Simulation summary

Compound  Symmetry  System  measured  Functional  Remark  Result
KCdCO3H  P-6m2  -  -  LDA  -  calculated min. direct gap 1.125 eV
Mg2PdO4  Cmmm  -  -  vdW-DF3-opt2  -  calculated min. direct gap 1.678 eV
AcLaTl2Te3Se  C2/m  ε_biax = +0.5% in the (001) plane  -  r2SCAN  -  calculated min. direct gap 1.849 eV
Pb4SrTe5  R-3m  -0.8% biaxial strain in the (0001) plane  -  PBEsol  -  calculated min. direct gap 0.896 eV
C24H56BiI9N4  P-1  -  optical gap 1.58 eV (absorption onset)  PBEsol  doubtful: the cell isn't fully relaxed  calculated min. direct gap 2.116 eV
HgMgSeTe  R3m  -  -  PBEsol0  -  calculated min. direct gap 1.274 eV
LiTaI6  C2/m  -  -  HSE06+D3  -  calculated min. direct gap 1.561 eV
Rb3SbF6  R3  -2% biaxial strain in the (0001) plane  -  HSE06  -  calculated min. direct gap 5.614 eV; strain energy Es 3.372 meV/atom; avg. in-plane stress (+ = tension) -1.146 GPa
Al2Se3S2  Cm  -  -  PBEsol  -  calculated min. direct gap 2.134 eV
Mg2Hg2Zn3S7  Cm  -  -  GW (G0W0@r2SCAN)  -  calculated min. direct gap 2.582 eV
CeNI  -  sheet  -  r2SCAN  -  calculated min. direct gap 1.435 eV
Cs2PtI6  Fm-3m  ε_biax = +1.5% in the (111) plane  unstrained Cs2PtI6 (Fm-3m): band gap 1.3 eV (powder, experimental gap)  r2SCAN  -  calculated min. direct gap 0.819 eV
Cs5AuO2Se  P4/mmm  -  -  DD-PBE0  -  calculated min. direct gap 3.230 eV
AlSiTe3  C2/m  -  -  PBE0  -  calculated min. direct gap 2.463 eV
HT-LiCoO2  -  -  -  PBEsol  doubtful  calculated min. direct gap 1.017 eV
Al8C2S7O  Cm  (010) in-plane biaxial strain of +1.5%, no out-of-plane cell relaxation  -  HSE06  -  calculated min. direct gap 3.108 eV; strain energy Es 3.296 meV/atom; avg. in-plane stress (+ = tension) 1.979 GPa